Compound & Symmetry & System & experiment & Theory & Remark & Result \\
\hline
cubic CaFeO3 & Pm-3m & on the lattice of SrFeO3 & CaFeO3 (Pnma): ordered moment = 3.5 μB (for Fe, the larger of two Fe moments, in a spiral model, at 15 K, by neutron diffraction, on a powder) & WC & - & DOS within ~0.2 eV of EF 0.211 states/eV per atom; spin polarization P close to the Fermi level -27.54 %; maximum atom-resolved spin moment 2.932 μ_B \\
tetragonal InZrY2O & P4/mmm & - & - & HSEsol+SOC & - & DOS within ~0.2 eV of EF 0.564 states/eV per atom \\
cubic V2RbCsP4 & F-43m & - & - & r2SCAN & - & DOS within ~0.2 eV of EF 0.442 states/eV per atom \\
hexagonal Hf4C2SiSn & P-6m2 & - & - & r²SCAN-L & - & DOS within ~0.2 eV of EF 0.322 states/eV per atom \\
orthorhombic Mo2ZrSi6 & C222 & - & - & HSE06 & doubtful: the average over energy may be far from the value at the Fermi level itself, and can even change the other way & DOS within ~0.2 eV of EF 0.138 states/eV per atom \\
hexagonal Rh5Mg & P-62m & same cell size and shape as MgCu5 & - & HSEsol & - & DOS within ~0.2 eV of EF 0.453 states/eV per atom \\
rhombohedral AlGa3BSb5 & R3m & - & - & r2SCAN & - & DOS within ~0.2 eV of EF 0.030 states/eV per atom \\
Cd3Pt4Li & I4/mmm & on the lattice of Cd3Pt4In & - & r2SCAN & - & DOS within ~0.2 eV of EF 0.303 states/eV per atom \\
hexagonal Ni2Ge & P6_3/mmc & -2% biaxial strain parallel to (0001) & - & LDA & - & DOS within ~0.2 eV of EF 0.568 states/eV per atom; E(ε) − E(0) 14.47 meV atom⁻¹; mean biaxial stress (tension positive) -10.30 GPa \\
tetragonal Ga2CoNb & P4/mmm & -2% [100] uniaxial strain & - & HSE12s & - & DOS within ~0.2 eV of EF 0.389 states/eV per atom; spin polarization P close to the Fermi level -37.07 %; maximum atom-resolved spin moment 1.886 μ_B \\
tetragonal ordered Pd4Te0.5S0.5 & P-4 & -1.6% biaxial strain parallel to (001) & - & PBEsol & - & DOS within ~0.2 eV of EF 0.453 states/eV per atom; E(ε) − E(0) 3.510 meV atom⁻¹; mean biaxial stress (tension positive) -2.189 GPa \\
trigonal In3Co2 & P-3m1 & - & - & WC & - & DOS within ~0.2 eV of EF 1.011 states/eV per atom; spin polarization P close to the Fermi level -24.91 %; maximum atom-resolved spin moment 0.327 μ_B \\
tetragonal AlRu3Ti2 & P4/mmm & - & - & BLYP & - & DOS within ~0.2 eV of EF 0.392 states/eV per atom \\
fcc Cu & - & - & plasma energy = 9.04 eV (unscreened Drude value) & r2SCAN & - & DOS within ~0.2 eV of EF 0.286 states/eV per atom; Fermi velocity averaged over the Fermi surface 11.39 10⁵ m/s; direction-averaged Drude plasma frequency 9.268 eV; product of resistivity and electron mean free path, averaged over directions 6.564 10⁻¹⁶ Ω m² \\
tetragonal Rh6NbV & P4/mmm & - & - & HSEsol & - & DOS within ~0.2 eV of EF 0.350 states/eV per atom \\
tetragonal CuTi4Sc & P4/mmm & - & - & rVV10 & - & DOS within ~0.2 eV of EF 1.085 states/eV per atom \\
hexagonal FeInO3 & - & at 12 GPa & - & r2SCAN & not the ground state & DOS within ~0.2 eV of EF 0.182 states/eV per atom; spin polarization P close to the Fermi level 59.12 %; maximum atom-resolved spin moment 3.957 μ_B \\
cubic AlAu2Y & Fm-3m & - & - & WC & - & DOS within ~0.2 eV of EF 0.430 states/eV per atom \\
hexagonal GaAuZr & P6_3mc & - & - & r2SCAN & - & DOS within ~0.2 eV of EF 0.281 states/eV per atom; total-energy difference E − E_F-43m -38.62 meV atom⁻¹ \\
hexagonal AlAu2Ta & P6_3/mmc & same cell size and shape as ZrAu2Al & - & HSE06 & - & DOS within ~0.2 eV of EF 0.316 states/eV per atom \\
Sc3C & R-3m & - & - & LDA & - & DOS within ~0.2 eV of EF 1.155 states/eV per atom; Fermi velocity averaged over the Fermi surface 1.545 10⁵ m/s \\
RuPt & P-6m2 & - & - & LAK & - & DOS within ~0.2 eV of EF 1.395 states/eV per atom; Fermi velocity averaged over the Fermi surface 3.524 10⁵ m/s; direction-averaged Drude plasma frequency 6.419 eV; intraband plasma frequency ωp (E ∥ ab) 6.543 eV; Drude plasma energy ħω_p along the c axis 6.164 eV; product of resistivity and electron mean free path, averaged over directions 5.636 10⁻¹⁶ Ω m² \\
trigonal Hg2MgSSe2 & P3m1 & - & - & LDA & - & DOS within ~0.2 eV of EF 0.413 states/eV per atom \\
tetragonal TaZnN2 & P4/mmm & - & - & LDA (VWN) & - & DOS within ~0.2 eV of EF 0.207 states/eV per atom; Fermi velocity averaged over the Fermi surface 8.122 10⁵ m/s \\